When Ga2AlAs2Sb [P3m1] is calculated with LDA, the G_H is 38.51 GPa, the Young's modulus (Voigt–Reuss–Hill average) is 96.75 GPa, the c11 is 123.1 GPa, the c12 is 42.64 GPa, the c13 is 32.37 GPa and the c33 is 133.9 GPa. We ran PBE on smithsonite (zinc(II) carbonate) (at 5 GPa) and found that its mean atomic volume is 9.5 A^3/atom. Experiment gives ZnCO3 (R-3c) at ambient pressure a volume of 9.39 Å³/atom (diffraction). We ran PBEsol on B2 ZrRu [Pm-3m] (-1.2% biaxial strain in the (001) plane) and found that its crystallographic density D_x is 9.606 g/cc, its mean nearest-neighbour distance is 2.785 Å, its d_min(Ru–first shell) is 2.785 Å, its maximum first-shell bond length around ruthenium is 2.785 Å and its out-of-plane strain ε_⊥ for the (001) orientation is 0.888 %. We ran PBEsol on In2PAs [P3m1] and found that its G_H is 28.22 GPa, its Young's modulus (Voigt–Reuss–Hill average) is 73.09 GPa, its c11 is 101.5 GPa, its c12 is 44.69 GPa, its c13 is 31.83 GPa and its c33 is 115.3 GPa. We ran PW91 on TiSi2O6 [C222] and found that its E_f is -2.77 eV/atom. We ran PBEsol on In2Cd [I4/mmm] (on the lattice of Hg2Cd) and found that its ⟨d⟩ from the In site to its 10 NNs is 3.091 Å. When Ba2MnTaO6 [P4/mmm] is calculated with PET-OMat-S (machine-learned potential), the bulk modulus is 124 GPa. We ran r²SCAN on norsethite BaMgC2O6 [R-3m] (+2.25% biaxial strain in the (10-10) plane, other dimensions held) and found that its directional harmonic mean hole mass ⟨1/m_h*⟩⁻¹ is 1.943 m_0. When V2TaNbO8 [Imm2] (no spin) is calculated with PBEsol, the mean atomic volume is 10.6 A^3/atom. When Ag2H6SeSO10 [P1] is calculated with PBEsol, the m_e* is 0.59 m_0. When ZrSi3O8 [Fmm2] is calculated with MACE-MPA-0 (machine-learned potential), the E_f is -3.00 eV/atom. We ran PBE on Cu6S2HCl [C2] and found that its m_e* is 0.28 m_0. We ran PBEsol on TiVCN [R3m] and found that its crystallographic density D_x is 5.709 g/cc, its mean nearest-neighbour distance is 2.071 Å, its lattice constant a is 2.945 Å, its c lattice constant is 14.50 Å and its ⟨d⟩ from the V site to its 6 NNs is 2.069 Å. When KAuS5 [Ibam] is calculated with HSE06@PBE, the calculated min. direct gap is 2.699 eV. When 2H-WSSe [P63mc] is calculated with PBEsol (remark: doubtful: it includes the strain energy of another functional's geometry), the E_f is -0.76 eV/atom. When ilmenite-type zinc tin trioxide [R-3] is calculated with PBEsol, the lowest zone-center optical phonon frequency (negative if imaginary) is 115.1 cm⁻¹, the mean high-frequency relative permittivity is 4.806 and the n_∞ (orientational average) is 2.192. We ran revTPSS on TiNbRu2 [P4/mmm] and found that its D(E) averaged from about 0.2 eV below to about 0.2 eV above E_F is 0.771 states/eV per atom and its mean Fermi speed is 3.370 10⁵ m/s. When InAlSn2O6 [R3] (-1% biaxial strain in the (0001) plane) is calculated with PBEsol, the mean atomic volume is 12.2 A^3/atom. We ran PBE on Ag2CeAs2 [P-3m1] (-1.5% biaxial strain in the (10-10) plane, other dimensions held) and found that its lowest zone-center optical phonon frequency (negative if imaginary) is 72.70 cm⁻¹. When Ba3Mg2Hf3As10 [Amm2] is calculated with r2SCAN+rVV10, the D(E) averaged from about 0.4 eV below to about 0.4 eV above E_F is 0.300 states/eV per atom. We ran PBE on Mn2ZrSnO6 [R3] and found that its largest local magnetic moment (spin contribution) is 4.378 μB. When MnFeCo [P3m1] (+2.4% uniaxial strain along [11-20]) is calculated with MEAM (force field), the mean atomic volume is 11.8 A^3/atom. When Hf2TiCN2 [I4mm] is calculated with PBEsol, the lattice constant a is 3.154 Å, the c lattice constant is 13.33 Å, the crystallographic density D_x is 11.15 g/cc, the mean nearest-neighbour distance is 2.167 Å, the d_min(Hf–first shell) is 2.172 Å and the maximum first-shell bond length around hafnium is 2.349 Å. When CaMgGe [F-43m] is calculated with PBEsol, the ν (Hill average) is 0.218, the polycrystalline longitudinal elastic wave velocity v_l is 5.338 km s⁻¹, the aggregate shear-wave velocity V_S is 3.205 km s⁻¹ and the Debye characteristic temperature from elastic data is 360.0 K.